Calculated properties

compound, space group, case, measured, theory, remark, result
monoclinic MnCuO₂, "C2/m, monoclinic", "Cd on the Mn site (CdMn), on 1 of 9 sublattice sites", -, LDA, not the ground state, density of states within about 0.4 eV of the Fermi level 0.372 states/eV per atom; spin polarisation near the Fermi level 29.92 %; net spin moment of the cell 30.73 μB; largest spin moment on one atom 3.635 μB
Ga4Al3As7, Cm, "neutral As vacancy (site 4 of 7), 28-atom cell, from the pure elements", -, PBE+D3(BJ), doubtful: it includes the strain energy of another functional's geometry, formation energy 2.92 eV
(001) rock-salt manganous oxide surface, "Fm3̄m, cubic", 6.5 Å thin film, -, optB88-vdW, not the ground state, net magnetic moment 2.42 μB per atom
monoclinic BiSbSe₂Te, "P2/m, monoclinic", -, "BiSbSe2Te (alloy, R-3m): band gap = 0.26 eV (5 K, onset of infrared transmittance)", HSE06@PBE, -, computed band gap 0.69 eV
monoclinic ZnCo₂MnF₈, "Pm, monoclinic", -, -, PBE, -, volume 12.5 Å³ per atom
(110) monoclinic Mo₆Ti surface, "C2/m, monoclinic", 8.6 Å thin film, -, r²SCAN, -, density of states within about 0.2 eV of the Fermi level 0.864 states/eV per atom
(101̄0) rhombohedral Cs₂ClBr surface, "R3̄m, rhombohedral", 7.4 Å thin film, -, PET-OMAD-S (machine-learned potential), -, surface energy 0.18 J/m²
rhombohedral Hf₈C₅, "R3̄m, rhombohedral", "Ta on the Hf site (TaHf) (3-fold site), with 12.5% tantalum", -, PBE, "doubtful: the average over energy may be far from the value at the Fermi level itself, and can even change the other way", density of states within about 0.4 eV of the Fermi level 0.342 states/eV per atom
trigonal Al₃Ga₂InN₆, "P3m1, trigonal", "Zn on the Al site (ZnAl) (site 1 of 3), on 1 of 9 sublattice sites", -, SevenNet-0+D3(BJ) (machine-learned potential), -, substitution energy 3.63 eV
Bi2O2Te, I4/mmm, "(100) surface, 5.9 Å film", -, PET-MAD-S 1.6 (machine-learned potential), -, surface energy 0.75 J/m²
CsCl-type CaTl, Pm-3m, "Hf substituting for Ca, 6.25% Hf", -, r²SCAN, -, density of states within about 0.4 eV of the Fermi level 0.484 states/eV per atom
monoclinic Bi₃SbTe₆, "Cm, monoclinic", "two-dimensional structure, 1L", -, PBEsol+D3(BJ), -, computed band gap 1.03 eV